{"formula": "VF3", "sg": "No. 167", "xc": "r2SCAN+U+rVV10", "formation energy [eV atom⁻¹]": -3.2, "measured": "formation enthalpy = -1263 kJ/mol (quoted experimental enthalpy)"}
{"formula": "BaAg2SnSe4", "sg": "No. 23", "xc": "HSEsol", "atomic volume [Å^3/atom]": 27, "measured": "volume = 27.81 Å³/atom (298 K, diffraction)"}